Compound  Space group  Case  Functional  Remark  Volume per atom [Å³ per atom]  lab value
Co6Mn  P-3m1, trigonal  -  GGA-PBEsol  -  10.2  -
Sn4SSe2Te  Cm  -  GGA-PBEsol  -  26.7  -
Hf3O8  Cmmm, orthorhombic  -  GGA-PBE  -  14.1  -
Si  Ia-3  -  GFN1-xTB (tight binding)  -  20.2  volume = 18.26 Å³/atom (diffraction)
omega-phase Ti  -  -  GGA-PBE  -  17.2  Ti (P63/mmc): volume = 17.66 Å³/atom (diffraction)
Ru2PtPdSi4  Pm  -  MACE-MPA-0 (machine-learned potential)  -  14.4  -
Zr2Ni  I4/mcm  at 4 GPa  EAM (force field)  -  17.2  Zr2Ni (I4/mcm) at ambient pressure: volume = 18.47 Å³/atom (diffraction)
sulvanite-type Cu3TaSe4  -  -  RPBE+U  -  25.5  -
ScInSi2O7  C2, monoclinic  -  SevenNet-0 (machine-learned potential)  -  12.1  -
Li2SnF6  P-31m, trigonal  -0.5% uniaxial strain along [11-20]  GGA-PBE  -  11.3  -
Cu2AsBr  P3m1  -  GGA-PBE  -  21.3  -
LaTaO4  P2/c, monoclinic  -  PET-OMat-S+D3(BJ) (machine-learned potential)  -  13.8  LaTaO4 (Cmc21): volume = 13.72 Å³/atom (diffraction)
Ba3ZrTi2O9  Pmm2, orthorhombic  at 1.5 GPa  r²SCAN  -  13.5  -
HfMoN2  P-6m2  -1.5% biaxial strain in the (0001) plane  PET-OMAD-S (machine-learned potential)  -  12.1  -
2H-SiC  P6_3mc, hexagonal  +1% biaxial strain in the (0001) plane  PET-OMAD-S (machine-learned potential)  -  10.6  unstrained SiC (P63mc): volume = 10.34 Å³/atom (diffraction)
perovskite-type Mn4C  Pm-3m, cubic  -2% biaxial strain in the (111) plane  optB86b-vdW  doubtful  10.3  -
YSc4GaN6  Cmmm  -1.6% biaxial strain in the (010) plane  r²SCAN  -  11.5  -
LuIn2Ga  P4/mmm, tetragonal  -  SevenNet-0 (machine-learned potential)  -  22.7  -
GaAl2AsSb2  Imm2, orthorhombic  at 1.5 GPa  GGA-PBEsol  -  26.3  -
TaNb2N3  Pmn2_1, orthorhombic  +0.8% biaxial strain in the (001) plane  r²SCAN  -  11.0  -
cubic SrTiO3  Pm-3m, cubic  -  rev-vdW-DF2  -  12.1  volume = 11.91 Å³/atom (diffraction)
Ce2ZrO6  Immm  +0.5% biaxial strain in the (100) plane  GGA-PBE  -  12.8  -
Sb2Se2Te  R-3m, rhombohedral  +1% biaxial strain in the (0001) plane  PBE+D3  -  29.2  unstrained Sb2Se2Te (R3m): volume = 28.79 Å³/atom (diffraction)
InAs  P4/mmm, tetragonal  -  SCAN  -  23.2  InAs (F-43m): volume = 27.79 Å³/atom (diffraction)